Simulation summary

VNiSi3 (P2/m, no. 10) was studied in MACE-MPA-0 (machine-learned potential), where its V/N equals 14.0 Å³ per atom.
Within PET-OMAD-S (machine-learned potential), Ti8CdCu3 (C2/m, no. 12) is found to have a V/N of 15.6 Å³ per atom.
CdSnSTe (I-4m2) was studied in DFT (PBEsol), where its V/N equals 25.2 Å³ per atom.
Rb2TeO2F4 (I4/m, no. 87) was studied in SevenNet-l3i5 (machine-learned potential), where its V/N equals 20.8 Å³ per atom.
Within DFT (PBEsol), Sn3Mg2Se2Te3 (Immm, no. 71) (+1.5% (001) biaxial strain) is found to have a V/N of 27.9 Å³ per atom.
MgMnCu4Zn2 (P4/mmm, no. 123) (+3% (100) biaxial strain) was studied in PET-OMat-S (machine-learned potential), where its V/N equals 14.0 Å³ per atom.
Within rVV10, C4H6N2Te2Si (Pmmn, no. 59) (at a pressure of 1 GPa) is found to have a V/N of 14.7 Å³ per atom.
Within DFT (PBEsol), Ba2Ru4As3P (Amm2, no. 38) is found to have a V/N of 20.3 Å³ per atom.
Within r2SCAN meta-GGA, HfNi7 (P-6m2, no. 187) is found to have a V/N of 11.6 Å³ per atom.
Within DFT (PBEsol), Fr2NaLiSe2 (P-4m2, no. 115) (uniaxial strain ∥ [100]: -3%) is found to have a V/N of 31.2 Å³ per atom.
Zr3PdNiCuAl3 (P-6, no. 174) (+1.5% (11-20) biaxial strain) was studied in r2SCAN+rVV10, where its V/N equals 16.8 Å³ per atom.
Experimentally, unstrained Ca2SnO4 (Pbam) has a volume of 13.02 Å³/atom (diffraction). calcium orthostannate (Pbam, no. 55) (+3% (001) biaxial strain) was studied in DFT (PBEsol), where its V/N equals 13.5 Å³ per atom.
HfAu4Zn (C2/m, no. 12) was studied in DFT (PBEsol), where its V/N equals 17.1 Å³ per atom.
In experiments on Cu2ZnGeSe4 (I-42m) at ambient pressure, the volume is 21.73 Å³/atom (diffraction). Within DFT (PBEsol), stannite CZGSe (I-42m, no. 121) (at a pressure of 0.5 GPa) is found to have a V/N of 21.3 Å³ per atom.
Measurements on Li3NbO4 (C2/m) find a volume of 9.39 Å³/atom (20 K, diffraction). lithium orthoniobate (I4/mmm, no. 139) was studied in vdW-DF2, where its V/N equals 9.8 Å³ per atom.
Measurements on unstrained AlAs (F-43m) find a volume of 22.67 Å³/atom (diffraction). zinc-blende aluminum arsenide (F-43m, no. 216) (-2% (001) biaxial strain) was studied in PET-OMat-S (machine-learned potential), where its V/N equals 23.0 Å³ per atom.